Calculated properties

With DFT-PBEsol, we obtain for AlCu₃Mn₄ in Immm, #71 a theoretical density of 8.100 g cm⁻³, an average distance from each atom to its closest neighbor of 2.340 Å, a cell parameter a of 3.948 Å, a b of 4.000 Å, a length of lattice vector c of 11.36 Å and a mean Cu-site bond distance (CN = 14) of 2.606 Å.

With DFT-HSE06, we obtain for Al₂BIn₃P₆ in P3m1, #156 (6 GPa) a mean atomic volume of 20.2 Å³/atom.

Calculations on Ni3FeS4 in I-42m with DFT-r2SCAN yield a calculated VBM–CBM gap of 0.00 eV.

With DFT-r2SCAN, we obtain for WMo3N4 in C2/m (-1% uniaxial strain along [001]) a mean atomic volume of 10.0 Å³/atom.

With DFT-r2SCAN, we obtain for ordered Cd₀.₂₅Zn₀.₇₅O in P4̄m2, #115 ((001)-plane biaxial strain: -1.5%) a mean atomic volume of 12.8 Å³/atom.

With PBEsol+DMFT, we obtain for Ni3P2 in P-4m2 (on the lattice of Rh3P2) a maximum long-time d-shell magnetic moment in the paramagnetic phase of 0.098 Bohr magnetons, a highest instantaneous on-site magnetic moment of the d electrons of 1.037 Bohr magnetons and a quasi-particle mass in units of the bare band mass of 1.320.

With PET-OMat-S (machine-learned potential), we obtain for NbNi₂Si₄Zr in P4mm, #99 a Voigt–Reuss–Hill shear modulus of 87.88 GPa, an aggregate Young's modulus Y (VRH) of 219.5 GPa, an elastic stiffness constant C11 of 243.5 GPa, an elastic stiffness constant C12 of 110.3 GPa, an elastic stiffness constant C13 of 101.7 GPa and an elastic stiffness constant C33 of 202.1 GPa.

With DFT-r2SCAN, we obtain for Cd₂MoN₄W in P6̄m2, #187 a mean atomic volume of 11.4 Å³/atom.

With SCAN, we obtain for Al₅Rh₄Ti in P4/mmm, #123 (-2.25% equibiaxial strain in (001), other strain components zero) a DOS within ~0.2 eV of EF of 0.299 states/eV per atom.

With DFT-PBEsol, we obtain for monoclinic CaGe₂O₅ an effective mass of electrons of 0.34 mₑ.

Calculations on Te₃Ti₂ in R3̄, #148 ((101̄0)-plane biaxial strain: +3%) with PET-OMat-S (machine-learned potential) yield an E(ε) − E(0) of 12.88 meV atom⁻¹ and an average in-plane stress (tensile positive) of 2.650 GPa.

With MACE-MPA-0 (machine-learned potential), we obtain for C₃Y₂Zr in P3̄m1, #164 an elastic stiffness constant C44 of 79.81 GPa, a Poisson's ratio νH in the Hill approximation of 0.257, a longitudinal sound velocity vl (polycrystalline) of 6.640 km/s, a speed of sound (shear waves, polycrystal) of 3.799 km/s and a Debye temperature derived from elastic moduli of 506.2 K.

Calculations on CrRh₂Sn in I4/mmm, #139 with DFT-HSE06 yield a largest on-site spin moment of 3.376 Bohr magnetons.

Calculations on C₃Ta₂Zr₂ in C2/m, #12 (4.5 GPa) with DFT-r2SCAN yield a largest Zr–ligand distance in the first coordination shell of 2.349 Å and a ΔV/V0 of -1.971 %.

Calculations on Nb5WCo4 in P4/mmm (+0.75% uniaxial strain along [001]) with optB86b-vdW yield a DOS within ~0.2 eV of EF of 1.159 states/eV per atom.

With DFT-HSE06, we obtain for NaNbO₆W in P4̄2₁m, #113 ((001)-plane biaxial strain: -1%) a calculated direct band gap of 3.933 eV, an E(ε) − E(0) of 2.461 meV atom⁻¹ and an average in-plane stress (tensile positive) of -2.918 GPa.

Calculations on In₃P₅Sc₂ in R3̄m, #166 with vdW-DF-cx yield a DOS within ~0.2 eV of EF of 0.230 states/eV per atom.

With GW (G0W0 from r²SCAN), we obtain for In₂O₃ in C2/m, #12 ((001)-plane biaxial strain: +3%) a calculated direct band gap of 1.793 eV. When unstrained In2O3 (Ia-3) is measured, the optical gap is 3.7 eV (roughly, the onset of strong absorption, above a weak onset, at an unstated temperature).

With DFT-r2SCAN, we obtain for ordered Zr₀.₇₅Ti₀.₂₅O₂ in Pmm2, #25 a formation energy per atom of -3.62 eV/atom.

With PET-MAD-S 1.6 (machine-learned potential), we obtain for WC-type TeZr a mean atomic volume of 24.4 Å³/atom. Measurements on TeZr (P-6m2) find a volume of 23.68 Å³/atom (diffraction).

Calculations on SiO2 in P21/c (-2% biaxial strain in the (001) plane) with DFT-PBEsol (remark: without LO-TO splitting) yield a highest-frequency Γ mode without LO–TO splitting of 1241 cm-1. Experimentally, unstrained SiO2 (rutile (stishovite), P42/mnm) has a highest zone-centre phonon of 967 cm⁻¹ (Raman scattering).

With rev-vdW-DF2, we obtain for PSe₂Sn₂ in R3̄m, #166 a DOS within ~0.2 eV of EF of 0.266 states/eV per atom.

Calculations on C₉H₆FeO₈ in P1̄, #2 (0.5 GPa) with r²SCAN+D3(BJ) yield a largest C–ligand distance in the first coordination shell of 1.344 Å and a ΔV/V0 of -4.035 %.

With DFT-r2SCAN, we obtain for Cs₂F₅In in P4/mmm, #123 a formation energy per atom of -2.97 eV/atom.